First-principles data

[BLYP] K5AuO2Te in P4/mmm, No. 123, Pb_Au, 1 out of 4 (remark: doubtful): computed widest DOS gap near the Fermi level EF = 0.735 eV
[PBEsol] anti-bixbyite Mg3N2, Br_N (site 2 of 2), 1 out of 16 (remark: doubtful): computed widest DOS gap near the Fermi level EF = 1.136 eV [experiment: undoped Mg3N2 (Ia-3): band gap = 2.8 eV]